Q: What does DFT (r2SCAN) give for Te$_{3}$SeO$_{8}$ in C2 (under an applied pressure of 2 GPa)?
A: The average volume per atom is 14.1 Å³ per atom.
When Te3SeO8 (P-1) at ambient pressure is measured, the volume is 14.64 Å³/atom (diffraction).

Q: What does GFN1-xTB (tight binding) give for Si2CN4 in Aea2 (+1.2% uniaxial strain along [100])?
A: The lowest zone-center optical phonon frequency (negative if imaginary) is 124.1 cm-1.

Task: estimate the WC result for RuGe in Pm-3m.
Answer: average DOS within approximately ±0.4 eV of the Fermi level 0.244 states/eV per atom

Q: What does DFT (PBEsol) give for Ce$_{2}$N$_{2}$Se in P-3m1?
A: The ΔH$_{f}$ is -1.70 eV atom⁻¹.

Q: What does hybrid DFT (HSE06) give for HgRb$_{2}$F$_{5}$ in P4/mmm (in the Cs$_{2}$HgF$_{5}$ lattice) (remark: without LO-TO splitting)?
A: The top zone-centre optical mode is 442 cm-1.

Task: estimate the DFT (r2SCAN) result for coloradoite (HgTe).
Answer: average volume per atom 35.5 Å³ per atom
In experiments on it, the volume is 33.70 Å³/atom (diffraction).

Task: estimate the DFT (PBEsol) result for YInW2O8 in P-3m1.
Answer: Θ$_{D}$ (elastic) 194.5 K

Task: estimate the DFT (PBEsol) result for Cs3RbAuBr3 in Amm2.
Answer: ε$_{∞}$ (isotropic average) 2.911 and directionally averaged long-wavelength refractive index 1.706

Q: What does LDA (VWN) give for CuKCl$_{2}$ in R-3m?
A: The calculated energy gap is 2.93 eV.

Task: estimate the CHGNet 0.3.0+D3(BJ) (machine-learned potential) result for Ca2CdSO6 in R-3 (remark: without LO-TO splitting).
Answer: top zone-centre optical mode 712 cm-1

Task: estimate the DFT (PBEsol) result for TiNb2TaC3 in R3m.
Answer: ΔH$_{f}$ -0.68 eV atom⁻¹

Q: What does DFT (r2SCAN) give for NbZrC$_{2}$ in R3m?
A: The average volume per atom is 12.4 Å³ per atom.